formula & symmetry & case & method & remark & result & measured \\
\hline
In5Ga2N7 & R3m & - & MACE-MPA-0 (machine-learned potential) & - & incompressibility 120 GPa & - \\
ordered Sn$_{0.8}$Ge$_{0.2}$Te & I4/mmm & - & SCAN & doubtful: it includes the strain energy of another functional's geometry & formation enthalpy -0.16 eV/atom & - \\
Ce$_{2}$FeGe$_{4}$ & Amm2 & uniaxially strained by +2% along [100] & r²SCAN & - & net spin moment 0.29 Bohr magnetons per atom & - \\
Co3Ni2 & P-3m1 & - & EAM (force field) & - & incompressibility 175 GPa & - \\
V$_{3}$CrC$_{4}$ & P4/mmm & - & GFN1-xTB (tight binding) & - & shear modulus (VRH average) 115.1 GPa; E$_{VRH}$ 299.5 GPa; second-order elastic constant C$_{11}$ 388.6 GPa; second-order elastic constant C$_{12}$ 233.0 GPa; second-order elastic constant C$_{13}$ 138.3 GPa; second-order elastic constant C$_{33}$ 468.8 GPa & - \\
Li$_{2}$CaGeSe$_{4}$ & I$\bar{4}$2m & - & PET-OMat-S (machine-learned potential) & - & incompressibility 35 GPa & - \\
Au2I4BrCl & Pm & - & r²SCAN & - & average volume per atom 36.6 Å^3/atom & - \\
Ru$_{5}$Ni$_{2}$Si$_{4}$ & P3m1 & at the lattice parameters of Ru$_{5}$Ni$_{2}$Ge$_{4}$ & GGA-PBEsol & - & net spin moment 0.04 Bohr magnetons per atom & - \\
Sc$_{3}$RhCo$_{2}$ & I4/mmm & pressure: 3 GPa & BEEF-vdW & - & D(E) averaged from about 0.4 eV below to about 0.4 eV above E$_{F}$ 0.479 states/eV per atom; spin polarization P close to the Fermi level 11.02 %; largest atomic spin magnetic moment 0.580 μB & - \\
TiRh$_{4}$Zn$_{2}$Ge & P4/mmm & - & PET-MAD-S 1.6 (machine-learned potential) & - & second-order elastic constant C$_{44}$ 81.18 GPa; ν$_{H}$ 0.328; longitudinal wave velocity of the polycrystalline aggregate 5.235 km/s; polycrystalline transverse sound velocity 2.651 km/s; elastic Debye temperature θ$_{D}$ 369.6 K & - \\
CoNi5O8 & F-43m & - & CHGNet 0.3.0 (machine-learned potential) & - & average volume per atom 10.2 Å^3/atom & - \\
CsCl-type CoSi & Pm$\bar{3}$m & uniaxially strained by +0.5% along [111] & r²SCAN & - & D(E) averaged from about 0.2 eV below to about 0.2 eV above E$_{F}$ 0.443 states/eV per atom; mean Fermi speed 2.825 10⁵ m/s; spin polarization P close to the Fermi level -60.02 %; largest atomic spin magnetic moment 0.975 μB; strain energy -1.384 meV per atom; uniaxial stress (+ tensile, − compressive) 1.303 GPa & - \\
MoB$_{3}$ & R$\bar{3}$m & - & RPA@r2SCAN & - & formation enthalpy -0.27 eV/atom & - \\
Ti$_{4}$InO$_{3}$ & P6$_{3}$/mmc & at the lattice parameters of Ti$_{4}$InN$_{3}$ & MACE-MPA-0 (machine-learned potential) & - & second-order elastic constant C$_{44}$ 72.72 GPa; ν$_{H}$ 0.330; longitudinal wave velocity of the polycrystalline aggregate 6.149 km/s; polycrystalline transverse sound velocity 3.097 km/s; elastic Debye temperature θ$_{D}$ 451.4 K & - \\
LaPd$_{5}$ & F$\bar{4}$3m & - & GGA-PBEsol & - & average volume per atom 17.5 Å^3/atom & LaPd5 (P6/mmm): volume = 17.97 Å³/atom (diffraction) \\
ZrTaV2O6 & R3 & - & GGA-PBEsol & - & spin polarization P close to the Fermi level 50.82 %; largest atomic spin magnetic moment 1.742 μB & - \\
ordered Mg$_{0.25}$Cd$_{0.5}$Zn$_{0.25}$Te & R3m & R3m-type order, 20% pairs of dissimilar atoms & r²SCAN & - & average volume per atom 33.2 Å^3/atom & - \\
CuTiNS & R$\bar{3}$m & - & GGA-PBEsol & - & formation enthalpy -0.96 eV/atom & - \\
ordered Si$_{1.5}$Ge$_{0.5}$C & Cmc2$_{1}$ & uniaxially strained by +0.5% along [100] & MACE-MPA-0 (machine-learned potential) & - & average volume per atom 13.5 Å^3/atom & - \\
Ir$_{2}$Se$_{3}$ & R$\bar{3}$m & - & rev-vdW-DF2 & - & formation enthalpy -0.10 eV/atom & - \\
Pt4Fe4Ga & I4/mmm & - & HSE & - & average volume per atom 14.2 Å^3/atom & - \\
PdAuSb$_{4}$ & P4/mmm & - & HSE & doubtful: it includes the strain energy of another functional's geometry & formation enthalpy -0.12 eV/atom & - \\
AgZn$_{2}$GaSe$_{4}$ & Pm & - & GGA-PBEsol & - & shear modulus (VRH average) 20.68 GPa; E$_{VRH}$ 55.65 GPa; ν$_{H}$ 0.345; longitudinal wave velocity of the polycrystalline aggregate 3.986 km/s; polycrystalline transverse sound velocity 1.938 km/s; elastic Debye temperature θ$_{D}$ 226.3 K & - \\
Ce$_{2}$Ir$_{3}$PdSi$_{4}$ & P$\bar{4}$m2 & pressure: 2.5 GPa & GGA-PBEsol & - & change in cell volume -1.368 % & - \\